compound  space group  case  measured  method  remark  result
ScTaCoSi2  C2/m  -  -  PET-OMat-S (machine-learned potential)  -  bulk elastic modulus 163 GPa
RbCrSe$_{2}$  R$\bar{3}$m  in the CsCrSe$_{2}$ lattice  -  DFT-HSE06  -  magnetization M 0.8 μB/atom
Ta$_{3}$MoC$_{4}$  Pm$\bar{3}$m  -  -  optB88-vdW  -  cell volume per atom 11 A^3/atom
LaSbS  Pmmn  in the LaAsS lattice  -  DFT-HSE06  doubtful  density of states within about 0.4 eV of the Fermi energy 0.061 states/eV per atom
ScFeO$_{3}$  P4mm  -  -  r2SCAN+rVV10  -  magnetization M 0.0 μB/atom
SrCaFeN$_{2}$  C2/m  -  -  DFT-r2SCAN  -  cell volume per atom 18 A^3/atom
Li$_{3}$TaO$_{4}$  Pmn2$_{1}$  at 5 GPa  Li3TaO4 (C2/c) at ambient pressure: volume = 9.43 Å³/atom (293 K, diffraction)  DFT-HSE06  -  cell volume per atom 10 A^3/atom
alpha-As$_{2}$Te$_{3}$  C2/m  +3% [001] uniaxial strain  unstrained As2Te3 (monoclinic, C2/m): band gap = 1.0 eV (0 K)  HSE06+D3(BJ)  -  calculated bandgap energy 0.8 eV
CaLa3Pt2Si2  P-1  -  -  DFT-r2SCAN  -  volumetric mass density 7.324 g/cc; mean nearest-neighbour distance 2.794 angstrom; lattice parameter along the a axis 7.323 angstrom; b lattice parameter 7.338 angstrom; lattice parameter c 8.633 angstrom
Sn$_{2}$MgO$_{3}$  Pmn2$_{1}$  (001)-plane biaxial strain: +2%  -  r2SCANh  -  calculated bandgap energy 2.2 eV
Hg$_{3}$BeS$_{4}$  R3m  -  -  DFT-r2SCAN  -  m$_{e}$* 0.07 m_e
Ir$_{2}$Sn$_{2}$SeS  Pc  (010)-plane biaxial strain: +2.4%  -  DFT-r2SCAN  -  ΔE vs. the undeformed cell 18.68 meV/atom; mean biaxial stress (tension positive) 6.088 GPa
TiRhCoIn  I$\bar{4}$m2  -  -  DFT-PBEsol  -  calculated bandgap energy 0.0 eV
W2Ir3Zn  P4/mmm  -  -  HLE17  -  density of states within about 0.2 eV of the Fermi energy 0.502 states/eV per atom
In5Sb3As2  C2  -  -  PET-OMat-S (machine-learned potential)  -  Voigt–Reuss–Hill shear modulus 20.74 GPa; VRH Young's modulus 53.37 GPa; Voigt-Reuss-Hill Poisson ratio ν$_{VRH}$ 0.286; empirical-model Hv 3.132 GPa; longitudinal acoustic velocity (polycrystalline average) 3.589 km s⁻¹; S-wave velocity of the polycrystalline material 1.963 km s⁻¹
Co$_{2}$Ir$_{2}$NiAg  Amm2  parallel spins  -  DFT-PBEsol  -  maximum local spin moment 1.539 μ_B; density of states within about 0.4 eV of the Fermi energy 1.395 states/eV per atom; spin polarisation in the vicinity of the Fermi level -18.20 %
Cd$_{3}$Be$_{5}$S$_{4}$Se$_{4}$  P3m1  -  -  DFT-HSE06  -  calculated bandgap energy 1.7 eV
CsBrCl$_{2}$  P6$_{3}$/mmc  (0001)-plane biaxial strain: +3%  -  TASK  doubtful  direction-averaged hole mass m$_{h}$ (harmonic mean) 2.870 m_e
Mg$_{8}$Pt$_{4}$Pd$_{2}$ZnIn  P2/m  -  -  DFT (LDA)  -  density of states within about 0.4 eV of the Fermi energy 0.315 states/eV per atom
C$_{14}$H$_{12}$O$_{8}$S$_{4}$  P$\bar{1}$  at 4.5 GPa  -  r2SCAN+D3(BJ)  doubtful  m$_{e}$* 4.00 m_e
TiV$_{3}$In$_{2}$C$_{2}$  P3m1  -  -  DFT-r2SCAN  -  density of states within about 0.2 eV of the Fermi energy 0.606 states/eV per atom
Nb7Ni  Im-3m  on the lattice of V7Ni  -  DFT-PBEsol  -  magnetization M 0.0 μB/atom
Hf$_{2}$PtGe  P2$_{1}$/m  in the Hf$_{2}$CoGe lattice  -  vdW-DF3-opt1  -  density of states within about 0.2 eV of the Fermi energy 0.612 states/eV per atom
RbKSrCr$_{2}$O$_{8}$  R3m  -  -  DFT-HSE06  -  lattice parameter along the a axis 5.744 angstrom; lattice parameter c 21.60 angstrom; volumetric mass density 3.585 g/cc; mean nearest-neighbour distance 1.864 angstrom; shortest Cr–X distance (X in the first shell) 1.603 angstrom; longest Cr bond length in the first coordination shell 1.634 angstrom